formula; symmetry; system; functional; result; lab value
Cd3Hg5O8; P1; at 2 GPa; r2SCAN+D3(BJ); electron effective mass 1.30 m₀; -
CdPb2SnS4; C2/m; -; PBEsol; mean distance between the cadmium site and the 6 closest atoms 2.749 angstrom; -
Cs2MoOBr5; I4mm; -; r2SCAN; heat of formation -1.7 eV/atom; -
Li2SiO3; Cmc21; -; LDA; cell volume per atom 10 Å³/atom; volume 9.83 Å³/atom (298 K, diffraction)
TiSn; I4/mmm; -; WC; "near-Fermi-level density of states (DOS, window half-width ≈ 0.2 eV) 0.958 states/eV per atom; avg. Fermi velocity vF 3.234 10⁵ m/s"; -
La2Zr2O7; C2/m; -1.5% biaxial strain in the (001) plane; HSE06+BSE; real part of the complex refractive index at 589 nm with excitonic effects 1.989; -
LaAuSe2; Pnnm; -; DD-RSH-CAM; calculated smallest valence-to-conduction band gap at the same k-point 2.630 eV; -
Ag3InSn3Bi; Pmm2; -; PBEsol; "ρ_calc 8.918 g/cc; ⟨dNN⟩ 2.948 angstrom; lattice parameter along the a axis 5.031 angstrom; cell length b 7.349 angstrom; lattice constant c 5.055 angstrom; mean distance between the silver site and the 6 closest atoms 2.940 angstrom"; -